Simulation summary

ferroelectric thiourea (CH₄N₂S), 1 GPa | HSE06+D3 | calculated band gap Eg: 4.47 eV
cubic PtRuSc₂ [Fm-3m] | OFR2 | electronic density of states near the Fermi level (within about 0.2 eV): 0.279 states/eV per atom | average Fermi velocity: 5.287 10⁵ m/s
monoclinic PtPdCo₆Ti₈ [P2/m] | TM | magnetic moment per atom: 0.43 μB/atom
orthorhombic Ni₃CoV₄Si₄ [Pmm2], 6 GPa | GGA-PBEsol | volume: 12.8 Å³/atom
molybdenum trioxide-II [P2₁/m] | r²SCAN+rVV10 | volume: 12.3 Å³/atom; vs experiment: MoO3 (Pnma): volume 12.69 Å³/atom (diffraction)
La4ZrN5 [I4/m] | r²SCAN+SOC | volume: 17.0 Å³/atom
orthorhombic Al₄Se₄TeS [Pmm2], biaxial ε∥ = -3%, (100) plane | M05-2X | calculated lowest direct bandgap: 5.447 eV
monoclinic KC₂N₂I [C2/m], uniaxial strain ε = +1% along [010] | GGA-PBEsol | E(ε) − E(0): 0.036 meV atom⁻¹ | uniaxial stress σ (positive in tension): 0.078 GPa
orthorhombic Ru₃Ni₂Sc₆ [Immm] | SevenNet-l3i5 (machine-learned potential) | lowest ω_opt(Γ) (< 0 if imaginary): 40.52 cm⁻¹
MoN [P63/mmc], -0.5% biaxial strain in the (11-20) plane | HSE | volume: 9.7 Å³/atom; vs experiment: unstrained MoN (P63mc): volume 10.01 Å³/atom (diffraction)
tetragonal RhCoZrMg [P-42m] | HSE | volume: 15.3 Å³/atom
monoclinic Al₂CuS₃I [Cm], uniaxial strain ε = +4.5% along [100] | PET-MAD-S 1.6 (machine-learned potential) | volume: 23.0 Å³/atom
tetragonal SnZn₇Ba₂ [P-4m2] | PET-OMat-S (machine-learned potential) | volume: 23.6 Å³/atom
V3Cr2C2N3 [R3m] | r²SCAN (remark: doubtful) | magnetic moment per atom: 0.43 μB/atom
orthorhombic Ga₂ZrHf₅O₂ [Amm2] | HISS | volume: 16.3 Å³/atom
tetragonal cesium hexafluoroaluminate [I4/m] | rSCAN (remark: doubtful: it includes the strain energy of another functional's geometry) | E_form: -3.42 eV/atom
orthorhombic manganese titanate [Pnma] | r²SCAN (remark: not the ground state) | magnetic moment per atom: 1.00 μB/atom
monoclinic Al₃Cu₂CoTaScLi [Pm] | r²SCAN | electronic density of states near the Fermi level (within about 0.2 eV): 0.646 states/eV per atom | Hill-averaged shear modulus GH: 47.50 GPa | Young's modulus (Voigt–Reuss–Hill average): 124.3 GPa | Poisson's ratio (Voigt–Reuss–Hill average): 0.308 | polycrystalline longitudinal elastic wave velocity vl: 5.285 km s⁻¹ | S-wave velocity of the polycrystalline material: 2.782 km s⁻¹
Cd4BeSTe4 [R3m] | HSE | E_form: -0.54 eV/atom
TaCrIr6 [P4/mmm] | PBEsol+DMFT | max. long-lived d moment (PM state): 1.459 Bohr magnetons | largest instantaneous d-shell moment m_inst: 2.478 Bohr magnetons | mass enhancement m*/m: 1.904
triclinic GaCuBeSe₃ [P1], Cm ordering, 71% unlike pairs | M08-HX | calculated band gap Eg: 4.60 eV
ThCr2Si2-type Co₂SmP₂ | BEEF-vdW | volume: 14.9 Å³/atom
tetragonal Fe₂CuNb₃ [P4/mmm] | rSCAN | calculated band gap Eg: 0.00 eV
tetragonal BiLaS [P4/nmm] | HSE | calculated band gap Eg: 0.00 eV